At the GGA-PBEsol level, HfWGe2Si2 [P4mm] shows a lowest optical phonon frequency at Γ (imaginary shown as negative) of 120.7 cm⁻¹, a phonon contribution to the basal-plane electrical resistivity at 300 K of 17.99 μΩ-cm, a phonon-limited resistivity along the c axis at 300 K of 33.45 μΩ-cm, an electron-phonon coupling parameter of 0.450 and an electron mean free path (EMFP) at 300 K of 9.538 nm.

According to GGA-PBEsol, NbPd2Al [P4/mmm] has a lowest optical phonon frequency at Γ (imaginary shown as negative) of 116.6 cm⁻¹.

According to r2SCAN meta-GGA, Ca2PbTe3 [P-3m1] has a ΔH_f of -1.44 eV/atom.

At the HSE06 hybrid DFT level, Ba2As [I4/mmm] (-1.5% biaxial strain in the (100) plane) shows a V/N of 37.4 Å³ per atom. Measurements on unstrained Ba2As (I4/mmm) find a volume of 38.07 Å³/atom (diffraction).

According to GGA-PBEsol, PbF3 [Fm-3m] has a ΔH_f of -2.09 eV/atom.

At the SCAN level, SrIn2Ag3 [P6/mmm] shows a density of states N(E) averaged over approximately E_F ± 0.2 eV of 0.424 states/eV per atom.

According to PET-OMat-S (machine-learned potential), Au2MgZnAs2 [P-4m2] (remark: doubtful: it relaxed to a cell whose proportions differ from the given one's by over 8%) has a V/N of 20.6 Å³ per atom.

According to GGA-PBEsol, ZnGa2Te2Se2 [C2] has a V/N of 26.7 Å³ per atom.

At the SevenNet-0 (machine-learned potential) level, Si4C3Ge [Pmm2] (at 12 GPa) (remark: without LO-TO splitting) shows a highest-frequency Γ mode without LO–TO splitting of 762 cm⁻¹.

According to optB88-vdW, AgAuIn2 [Amm2] (on the lattice of AgZnIn2) (remark: doubtful) has a Fermi-surface average of v_F of 11.04 10⁵ m/s.

According to PET-MAD-S 1.6 (machine-learned potential), IrSe2 [P42/mnm] (remark: without LO-TO splitting) has a highest-frequency Γ mode without LO–TO splitting of 310 cm⁻¹.

According to MACE-MPA-0 (machine-learned potential), Sc2HfN2 [Immm] has a G_VRH of 100.9 GPa, a Hill Young's modulus E_H of 247.7 GPa, a VRH Poisson's ratio of 0.228, a polycrystalline P-wave velocity of 6.357 km s⁻¹, a transverse acoustic velocity v_T in polycrystalline form of 3.775 km s⁻¹ and a θ_D from elastic constants of 517.6 K.

At the PET-OMAD-S (machine-learned potential) level, Mg2Zn3Se5 [I-4m2] shows a lowest optical phonon frequency at Γ (imaginary shown as negative) of 40.90 cm⁻¹.

At the GGA-PBEsol level, AlB2-type HfB2 [P6/mmm] shows an intrinsic resistivity at 300 K of 4.7 μΩ-cm. As measured, it has a resistivity of 10 μΩ cm.

According to HSE03, NbSiAs [P4/nmm] (-2% biaxial strain in the (110) plane) has a V/N of 15.4 Å³ per atom. Experiment gives unstrained NbSiAs (P4/nmm) a volume of 16.04 Å³/atom (diffraction).

According to HSE06 hybrid DFT, CuAl [Pnma] has a theoretical energy gap of 0.00 eV. In experiments on CuAl (body-centered orthorhombic), the band gap is 0 eV (metallic, no gap).

At the HSE06 hybrid DFT level, TaAlC2 [P4/mmm] shows a theoretical energy gap of 0.00 eV.

According to optB88-vdW, Ge [Cmcm] has a V/N of 21.2 Å³ per atom. As measured, Ge (Fd-3m) has a volume of 22.64 Å³/atom (298 K, diffraction).

According to GGA-PBEsol, alpha′-Ag3In (+1% uniaxial strain along [111]) has a density of states N(E) averaged over approximately E_F ± 0.2 eV of 0.296 states/eV per atom and a Fermi-surface average of v_F of 12.18 10⁵ m/s.

At the r2SCAN+D3(BJ) level, Rb3ReO4 [I-42m] (on the lattice of Cs3ReO4) shows a theoretical smallest direct gap of 2.340 eV.

At the r2SCAN meta-GGA level, Hf3SnO8 [P-43m] shows a bulk modulus of 246 GPa.

According to GGA-PBEsol, MgGa5O8 [F-43m] has a ΔH_f of -1.96 eV/atom.

At the GGA-PBEsol level, Cs2K2BeBi2 [R3m] shows a bulk modulus of 11 GPa.

According to r2SCAN meta-GGA, SrZn2F6 [P-31m] (-1% uniaxial strain along [1-100]) has a V/N of 14.1 Å³ per atom.